Formula  Space group  System  Method  Remark  Result  expt.
monoclinic Ti5VC6  C2/m  -  r²SCAN  -  net spin moment 0.00 μ_B/atom  -
tetragonal La8Hf15CoIr16  P-4m2  -  r²SCAN  -  ρ 12.97 g cm⁻³; energy above the convex hull of competing phases 39 meV/atom; E_coh per atom 6.99 eV atom⁻¹; DOS at EF 0.87 per eV per atom  -
Ba4Zr3TiO12  P4/mmm  -  HSE  -  net spin moment 0.00 μ_B/atom  -
Ba3Sn2  R-3  -  r2SCAN+rVV10  -  B0 21 GPa  -
orthorhombic Sr2Ge  Pnma  -  py-sc-fermi, on r2SCAN's energies with HSE06's band edges  -  log10 of the electron carrier density n (cm⁻³) at 300 K 19.8; EC − EF at 300 K -0.15 eV; log₁₀ of the number of donor atoms incorporated in the lattice per cubic centimeter 19.8  -
cubic HfTa3C4  Pm-3m  (100) slab  the study of adsorption in HSE06+D4 (starting from r2SCAN's structures)  on one of two sides that nearly tie  H adsorption energy (HSE06+D4) -0.08 eV  -
hexagonal BaAl5  P6/mmm  (21-30) slab  r2SCAN+rVV10  -  E_surf 0.93 J m-2  -
tetragonal Rb3Br2Cl  I4/mmm  (001) slab  band alignment in G0W0 (on r2SCAN's bands)  -  E_vac − E_VBM (G0W0, lowest-energy surface) 8.45 eV; EA (G0W0) 0.90 eV  -
Cu2Sb-type MnAlGe  P4/nmm  double counting: fixed, kelvin: 600, wavelength: 633  r2SCAN+DMFT at 600 K with a fixed double counting  -  energy gap of the paramagnetic phase in the DMFT optical-response calculation 0.0 eV; R(633 nm) from DMFT 47 %  MnAlGe (P4/nmm): band gap = 0 eV (metallic, no gap)
orthorhombic SrNdCuS3  Pnma  -  HSE  4f levels left out  computed Eg 2.07 eV  band gap = 1.94 eV (powder, diffuse reflectance)
trigonal BiGaTeO6  P312  -  r²SCAN  without LO-TO splitting  highest optical phonon frequency at Γ 712 cm-1  -
BaCdBi2  I4/mmm  -  r2SCAN+rVV10  -  net spin moment 0.00 μ_B/atom  -
antiperovskite MgNi3C  -  -  r²SCAN  -  ρ 6.51 g cm⁻³; energy above the convex hull of competing phases 53 meV/atom; E_coh per atom 4.77 eV atom⁻¹; DOS at EF 0.96 per eV per atom  -
orthorhombic lithium gallium oxide  Pna21  -  r2SCAN+rVV10  -  net spin moment 0.00 μ_B/atom  -
rhombohedral HgAlSbTe  R3m  -  HSE  -  computed Eg (direct) 0.96 eV; computed band gap with SOC 0.68 eV  -
triclinic La17Bi6InO36  P1  -  r2SCANh  -  computed band gap with SOC 3.52 eV; ρ 6.67 g cm⁻³  -
LaTiGe3  P63/mmc  (0001) surface  r²SCAN  -  E_surf 1.30 J m-2  -
orthorhombic Ca5Ni17Ge8  Amm2  -  r²SCAN  -  ρ 6.65 g cm⁻³; energy above the convex hull of competing phases -14 meV/atom; E_coh per atom 4.43 eV atom⁻¹; DOS at EF 0.54 per eV per atom  -
orthorhombic Ni2Se  Cmcm  (010) slab  r²SCAN  -  molecular NH3 adsorption energy (DFT, r2SCAN) -0.10 eV  -
rhombohedral ordered Mg0.5Cd0.5Br2  R-3m  ion: Mn2+  r2SCAN+U, scaled to measurement  -  Eem(Mn²⁺) from r²SCAN+U 1.877 eV  -
Zr2Ru3Si4  C2/c  -  r²SCAN  -  net spin moment 0.00 μ_B/atom  -
trigonal zirconium molybdate  P-31c  -  r2SCAN+D4  -  E_form -2.56 eV atom⁻¹  -
orthorhombic calcium iridate  Pnma  (121) slab  r²SCAN  -  WF 5.07 eV  -
orthorhombic RbY2CuS4  Cmcm  -  an optimally tuned hybrid with spin-orbit coupling  -  computed Eg 2.56 eV  -
monoclinic antimony(III) phosphate  P21/m  -  vdW-DF-cx  -  E_form -1.93 eV atom⁻¹  -
HfTi3N  C2/m  (31-2) surface  r²SCAN  on (31−2), with the saddle 0.84 eV below the gas  r2SCAN E_act for surface dissociation of H2O (gas-phase initial state) 0.00 eV  -
Heusler Ni2ZrGa  Fm-3m  -  LDA  -  computed Eg 0.00 eV  band gap = 0 eV (a metal, no gap)
tetragonal Re3Fe  I4/mmm  -  r²SCAN  -  ρ 18.27 g cm⁻³; energy above the convex hull of competing phases 112 meV/atom; E_coh per atom 6.71 eV atom⁻¹; DOS at EF 0.55 per eV per atom  -
AgSn2Sb3  Cc  -  r2SCAN+rVV10  -  net spin moment 0.00 μ_B/atom  -
monoclinic SnSe3  P21/m  -  rev-vdW-DF2  -  ρ 5.34 g cm⁻³; energy above the convex hull of competing phases 79 meV/atom; DOS at EF 0.10 per eV per atom  -
orthorhombic Ca3Sn2O7  Cmc21  -  r²SCAN  without LO-TO splitting  highest optical phonon frequency at Γ 712 cm-1  -
Sr8Pa3IrF44  P1  no spin  r²SCAN  -  E_form -3.29 eV atom⁻¹  -